* 1T-TiSe2 (P-3m1): rev-vdW-DF2 atomic volume 21.4 Å³ per atom; vs lab value: volume = 21.80 Å³/atom (diffraction)
* Mg2ZnCd3O6 (Cm): SevenNet-l3i5 (machine-learned potential) atomic volume 14.6 Å³ per atom
* AlIn₃Ga₄O₁₂ (P3̄m1, no. 164): MACE-MPA-0 (machine-learned potential) atomic volume 11.5 Å³ per atom
* GeBiSbTe4 (Cm): rev-vdW-DF2 atomic volume 32.1 Å³ per atom